HSE06@PBE run on cubic CsO4Cl in F-43m, +1% uniaxial strain along [110], other dimensions held finished: calculated band gap = 7.18 eV
MACE-MPA-0+D3(BJ) (machine-learned potential) run on Y4AsO4Cl in P2/m, [010] axis strained uniaxially by +0.5% finished: volume = 17.2 Å³/atom
RPBE run on SnZnMgGeO6 in R3 finished: hole mass (harmonic mean over directions) = 2.540 m_e
r2SCAN+rVV10 run on 2H-WTe2 in P63/mmc finished: volume = 25.7 Å³/atom
DFT (PBE) run on Al5PAs2Sb2 in Cm finished: hole mass (harmonic mean over directions) = 0.327 m_e
DFT (PBE) run on Cu3PSb in Pmm2 finished: formation energy = 0.16 eV/atom
HSEsol run on In7P5As2 in C2, C2 site ordering, fraction of unlike pairs = 48% finished: calculated band gap = 0.96 eV
DFT (PBEsol) run on Ce2SnO6 in P-3m1 finished: lowest optical phonon at the zone centre (negative if imaginary) = 98.00 cm⁻¹, mean electronic relative permittivity = 7.593, long-wavelength refractive index (mean over directions) = 2.756
DFT (PBE) run on TiZr2HfO8 in I-42m finished: volume = 11.2 Å³/atom
TPSS run on YSc6N7 in C2/m, -1% biaxial strain in the (010) plane finished: volume = 11.8 Å³/atom
hybrid DFT (HSE06) run on Mn2AsBr in P3m1 finished: magnetic moment = 0.00 μB/atom
DFT (PBEsol) run on Ag2K2SeTe in P4mm, [001] axis strained uniaxially by +1.6% finished: calculated smallest direct gap = 0.458 eV
DFT (PBE) run on Cu5AgNiPt in Pmm2 finished: volume = 13.0 Å³/atom
PET-MAD-S 1.6 (machine-learned potential) run on SnSi4C3Ge2 in R3m finished: elastic constant C44 = 45.49 GPa
MACE-MPA-0 (machine-learned potential) run on wurtzite ZnO finished: volume = 12.4 Å³/atom [measured: volume 11.90 Å³/atom (293 K, diffraction)]
PET-MAD-S 1.6+D3(BJ) (machine-learned potential) run on TaGaAs2I2 in Pm, P = 1 GPa finished: volume = 25.9 Å³/atom
DFT (r2SCAN) run on hcp Ni (remark: without LO-TO splitting) finished: highest zone-center phonon = 293 cm-1
Stillinger-Weber (force field) run on Hg3Cd2Se2Te3 in Imm2, +3% (001) biaxial strain finished: energy relative to the unstrained cell = 10.09 meV/atom, mean in-plane stress, positive in tension = 1.681 GPa
DFT (PBEsol) run on Fe3Li3TeO8 in R-3m, under uniaxial strain of +1.6% in the [0001] direction, other dimensions fixed finished: magnetic moment = 0.87 μB/atom
PET-MAD-S 1.6 (machine-learned potential) run on Al2GaInN4 in I-4, [100] axis strained uniaxially by -2.4% finished: energy relative to the unstrained cell = 3.502 meV/atom, uniaxial stress, positive in tension = -3.780 GPa
DFT (PBEsol) run on CuNiFeCr in P4mm finished: volume = 11.0 Å³/atom
DFT (r2SCAN) run on Mo3W4Ta in Cmmm, [010] axis strained uniaxially by -1% finished: density of states within about 0.2 eV of the Fermi level = 0.417 states/eV per atom, energy relative to the unstrained cell = 1.849 meV/atom, uniaxial stress, positive in tension = -3.553 GPa
optB88-vdW run on Mo4GaAlC2 in P-6m2 (remark: doubtful: it includes the strain energy of another functional's geometry) finished: formation energy = -0.16 eV/atom
rSCAN run on In2MnSnTe4 in I-42m, +1.6% biaxial strain in the (001) plane finished: largest spin moment on one atom = 4.162 μB